Within PET-MAD-S 1.6 (machine-learned potential), C3 N5 Nb6 Zr2 [P3m1] (biaxial ε∥ = -3%, (0001) plane) is found to have an E(ε) − E(0) of 25.41 meV/atom and an average of the two in-plane principal stresses (tension taken as positive) of -11.01 GPa.

Within GGA-PBEsol, Au1 Co1 Sn8 [C222] is found to have a calculated energy band gap of 0.00 eV.

Within GGA-PBEsol, SiGe7 [P3m1] is found to have an elastic tensor component C44 of 42.19 GPa.

Within GGA-PBEsol, Cu3 Ni3 Sn2 [R3m] (at a pressure of 20 GPa) is found to have a lattice constant a of 4.059 Å, a c of 19.94 Å, a calculated density of 10.58 g/cm3 and a ⟨dNN⟩ of 2.476 Å.

Cl1 Mg1 P1 V1 [P4/mmm] was studied in r2SCAN+rVV10 (remark: doubtful), where its electronic DOS in a window of about ±0.4 eV centered on the Fermi energy equals 0.359 states/eV per atom.

Within GGA-PBE, zinc-blende GaSb [F-43m] is found to have a shear modulus (VRH average) of 28.78 GPa and a Hill-averaged Young's modulus of 70.83 GPa. Measurements on it find a shear modulus of 34.2 GPa (isotropic average of measured elastic constants) and a Young's modulus of 76 GPa (sphalerite).

Within GGA-PBE, Fe4 Hf1 V1 [P6_3/mmc] is found to have a maximum site-projected spin moment of 1.870 μB.

Within PET-OMat-S (machine-learned potential), NbSi2CGe2 [Imm2] is found to have a shear modulus (VRH average) of 36.04 GPa and a Hill-averaged Young's modulus of 96.56 GPa.

Within PBE+D3(BJ), MgBrI [P3m1] (+0.8% uniaxial strain along [11-20]) is found to have an average Poisson strain of -0.196 %.

Within DFT-LDA, Al2 Co1 Ir1 [Fm-3m] (remark: without LO-TO splitting) is found to have a top zone-centre optical mode of 366 1/cm.

Ba1 O2 S1 V1 [Pmm2] was studied in GGA-PBE, where its electronic DOS in a window of about ±0.2 eV centered on the Fermi energy equals 0.386 states/eV per atom, its spin polarisation in the vicinity of the Fermi level equals 84.24 % and its maximum site-projected spin moment equals 0.893 μB.

Within rev-vdW-DF2, Pb4SSeTe2 [C2/m] (-1.5% uniaxial strain along [100]) (remark: doubtful) is found to have a mh* (harmonic average over directions) of 0.131 m0.